Computed values

Q: What does r2SCAN+rVV10, corrected for spin-orbit coupling give for trigonal cesium bismuth bromide?
A: The formation energy is -1.37 eV per atom.

Q: What does rev-vdW-DF2 give for FeSi2 (space group Cmce)?
A: The volume is 12.4 Å³ per atom.
Measurements on FeSi2 (Cmce) find a volume of 12.54 Å³/atom (diffraction).

Q: What does r2SCAN+D4 give for TiRh3 (space group Pm-3m)?
A: The volume is 13.8 Å³ per atom.
Measurements on TiRh3 (Pm-3m) find a volume of 13.96 Å³/atom (diffraction).

Task: estimate the r2SCAN+rVV10 result for alpha-K2Hg3Sn2S8.
Answer: cohesive energy 3.03 eV per atom

Task: estimate the r²SCAN result for tetragonal sodium thiophosphate (space group No. 114) (remark: the highest of several in any direction).
Answer: LO phonon at Γ 558 cm⁻¹

Task: estimate the r2SCAN0 result for CsTmCdTe3 (space group No. 63).
Answer: formation energy -1.40 eV per atom

Task: estimate the vdW-DF2 result for calcium stannate (space group No. 62).
Answer: lattice constant a 5.834 Å, lattice constant b 8.112 Å and lattice constant c 5.648 Å
In the lab, CaSnO3 (Pnma) shows a = 3.93 Å (perovskite, cubic or pseudocubic cell, on the paper's own axes).

Task: estimate the HSE result for CoFe2O4 (space group Imma).
Answer: volume 10.5 Å³ per atom

Q: What does BLYP give for Cs2CdSn3Se8 (space group No. 19) (remark: it relaxed far from the starting structure)?
A: The lattice constant a is 8.367 Å, the lattice constant b is 14.899 Å and the lattice constant c is 19.755 Å.
Experiment gives it a = 7.934, b = 12.734, c = 18.539 Å (293 K, diffraction, on the paper's own axes).

Task: estimate the r2SCAN+D4 result for type-I clathrate Ba4Au3Ge20.
Answer: volume 23.3 Å³ per atom
When Ba4Au3Ge20 (Pm-3n) is measured, the volume is 23.32 Å³/atom (diffraction).

Q: What does RPBE give for strontium gallate (space group No. 14)?
A: The volume is 15.5 Å³ per atom.
As measured, it has a volume of 14.42 Å³/atom (diffraction).

Task: estimate the r2SCAN0 result for α-magnesium antimonide.
Answer: lattice constant a 4.556 Å and lattice constant c 7.201 Å
In the lab, Mg3Sb2 (P-3m1) shows a = 4.582, c = 7.243 Å (α, La2O3 type).

Task: estimate the BEEF-vdW result for wadeite-type potassium tetrasilicate.
Answer: volume 12.5 Å³ per atom
Measurements on it find a volume of 12.00 Å³/atom (diffraction).

Q: What does revTPSS give for B2 ScIr (space group Pm-3m)?
A: The lattice constant a is 3.196 Å.
When it is measured, a = 3.205 Å (CsCl type).

Task: estimate the r2SCAN0 result for yttrium gallium garnet (Y3Ga5O12) (remark: of the electrons alone, at long wavelengths).
Answer: refractive index 1.87 and birefringence 0.000
Experimentally, Y3Ga5O12 (Ia-3d) has a refractive index of 1.931 (at 696.1 nm, minimum deviation).

Q: What does r2SCAN0 give for NaCl-type terbium nitride?
A: The formation energy is -1.95 eV per atom.
Experiment gives it a formation enthalpy of -350 kJ/mol (powder, 298 K, oxide melt solution calorimetry).